Calculated properties

* Al3AsP2 (space group I-4m2): HSE magnetic moment 0.00 μB per atom
* Th2CN (space group #166): r²SCAN bulk modulus 170 GPa
* ScCrB2O6 (space group #148), temperature: 300: r²SCAN share of the heat-carrying phonons' scattering that is by four-phonon collisions at 300 K by the Boltzmann equation in r2SCAN 3.2 %, free path beyond which half of the heat is carried at 300 K by the Boltzmann equation in r2SCAN 52.3 nm, ratio of the lattice thermal conductivity to the linear expansion at 300 K in r2SCAN 5.14 MW/m
* Ti2PbO6 (space group #12): r2SCAN+rVV10 density 6.16 g/cm³, energy above competing phases 20 meV/atom, cohesive energy 5.91 eV/atom
* NbSbO5 (space group #2), temperature: 300: HSE lattice thermal conductivity along c at 300 K by the Boltzmann equation in HSE06 12.62 W/(m K)
* CdSiO3 (space group #88): HSE calculated band gap 4.28 eV; vs observed: CdSiO3 (P21/c): band gap = 5.1 eV (powder, 10 K, synchrotron UV-VUV luminescence excitation edge)
* Ga2AuAgTe4 (space group #82), temperature: 300, mass of: Au, mass: 107.9: Boltzmann equation in r2SCAN+rVV10, with Au's mass set to 107.9 share of the lattice thermal conductivity that is tunnelling between modes at 300 K by the Boltzmann equation in r2SCAN, with one element's mass changed 14.97 %, share of the heat-carrying phonons' scattering that is by four-phonon collisions at 300 K by the Boltzmann equation in r2SCAN, with one element's mass changed 34.3 %, free path beyond which half of the heat is carried at 300 K by the Boltzmann equation in r2SCAN, with one element's mass changed 9.8 nm, lattice thermal conductivity along a at 300 K by the Boltzmann equation in r2SCAN, with one element's mass changed 0.77 W/(m K), lattice thermal conductivity along b at 300 K by the Boltzmann equation in r2SCAN, with one element's mass changed 0.77 W/(m K), lattice thermal conductivity along c at 300 K by the Boltzmann equation in r2SCAN, with one element's mass changed 0.66 W/(m K)
* In16O17 (space group #8): r2SCANh volume 17.8 Å³ per atom
* Ti6CN5 (space group C2/m): r²SCAN shear modulus 205 GPa, Young's modulus 497 GPa
* ScZnTl2LiTe4 (space group #160): HSE calculated least direct gap 1.34 eV
* MgAl2O4 spinel (space group Fd-3m), temperature: 300: r²SCAN lattice thermal conductivity along c at 300 K by the Boltzmann equation in r2SCAN 35.79 W/(m K), rise in the lattice thermal conductivity in r2SCAN at 300 K with one isotope of each element 1.2 %; vs observed: thermal conductivity = 0.15 W/(cm K) (spinel, single crystal, 298 K)
* Be4BN2 (space group #164): r²SCAN formation energy -0.67 eV per atom